DFT results

[PET-MAD-S 1.6 (machine-learned potential)] Pb2SSe (R-3m), (11-20) surface, 4.2 Å film: E_surf = 0.2 J m-2
[PBEsol] BaAu₂(112̄0) slab (P6/mmm, no. 191), t_film = 12.0 Å: ⟨dNN⟩ = 2.969 Å, film thickness (nucleus to nucleus) = 9.602 Å, shortest interatomic distance = 2.750 Å
[PBE] tungsten(1 1 0) slab (Im3̄m, no. 229), t_film = 13.5 Å: E_vac − EF = 4.8 eV [measured: work function = 5.25 eV ((110) face, clean surface before Cs exposure)]
[RPBE] rock-salt niobium(IV) carbide(1 1 0) slab (Fm3̄m, no. 225), t_film = 12.6 Å (remark: doubtful: it includes the strain energy of another functional's geometry): E_surf = 2.8 J m-2 [measured: NbC (Fm-3m): mean surface energy = 2.35 J/m²]
[HSE06@PBE] MgCdS2 (P3m1): calculated largest energy gap near the Fermi level = 3.177 eV, calculated HOMO-LUMO energy gap ΔEHL = 3.177 eV
[PBE] nickel(0 0 1) slab (Fm3̄m, no. 225), t_film = 6.9 Å (remark: doubtful: it includes the strain energy of another functional's geometry): E_surf = 2.2 J m-2 [measured: Ni (Fm-3m): mean surface energy = 1.73 J/m²]
[r2SCAN] CdBi₂O₆ (Pmn2₁, no. 31): direction-averaged hole mass mh (harmonic mean) = 2.467 m₀, Γ-point frequency of the computational cell's topmost phonon branch = 647.2 1/cm
[PBEsol] NaBiSe₂(112̄0) slab (R3m, no. 160), t_film = 4.9 Å: calculated E_gap = 1.4 eV
[r2SCAN] MoAl5 (P6322): unit-cell edge length a = 4.871 Å, unit-cell parameter c = 8.820 Å [measured: a = 4.912, c = 8.86 Å (diffraction)]
[PBE] ordered Si₀.₅Ge₀.₅ (R3̄m, no. 166), Si_Ge⁰, 52 atoms/cell: average outward displacement of the defect's nearest neighbors = -0.045 Å, displacement d_max of the most displaced host atom = 0.046 Å
[EAM (force field)] Cu₃Al₂ (C2/m, no. 12): volume per atom = 13 Å3/atom
[PET-MAD-S 1.6 (machine-learned potential)] W₃Ag (Pm3̄m, no. 221), Hᵢ⁰, W-rich limit, 32-atom supercell: formation enthalpy = 0.6 eV
[revPBE] CdZnSSe (R3m, no. 160), V_Zn⁰, 28-atom supercell, elemental reference states (remark: doubtful: it includes the strain energy of another functional's geometry): formation enthalpy = 3.4 eV
[MACE-MPA-0+D3(BJ) (machine-learned potential)] Y₂AsPO₈ (I4̄m2, no. 119): bulk modulus = 139 GPa
[RPBE] aluminum, film with its surfaces parallel to the (112̄0) planes, about 10 Å thick, with tungsten in place of the outermost aluminum: calculated E_gap = 0.0 eV
[PBE] TiSi₂O₆ (C222, no. 21), Bi_Ti, substitution level 1/4: total magnetic moment per cell = 1 μB, highest spin moment of any atom = 0.154 μB
[HSE06@PBE] NaNbS₂ (P6₃/mmc, no. 194): calculated E_gap = 1.0 eV
[rev-vdW-DF2] palladium ditelluride (Pa3̄, no. 205), P_Te, substitution level 1/16 (remark: doubtful): ΔE_sub = 0.6 eV
[PBEsol] NbCd₃(1 1 1) slab (Pm3̄m, no. 221), t_film = 12.2 Å: E_vac − EF = 4.2 eV
[PBEsol] L12 PtNi3 (Pm-3m): net magnetic moment μ = 0.6 μB/atom [measured: saturation moment per atom = 0.415 μB (Cu3Au type, 0 K, ordered state)]
[PBE] β-MoGe2 (I4/mmm), (001) surface, 12.3 Å film: E_vac − EF = 4.5 eV
[PBE] ScTe₂Sb₃Se(112̄0) slab (R3m, no. 160), t_film = 10.4 Å: E_vac − EF = 4.1 eV
[PBE] HfPd₂(1 1 0) slab (I4/mmm, no. 139), t_film = 12.1 Å: E_vac − EF = 4.2 eV
[PBE] Cd₃SSeTe (P3m1, no. 156), I_S (site 1 of 2), 25% I doping: unit-cell edge length a = 4.471 Å, unit-cell parameter c = 22.24 Å, mean distance between the dopant and its 4 nearest neighbours = 3.110 Å, atomic volume change ΔΩ/Ω0 = 4.909 %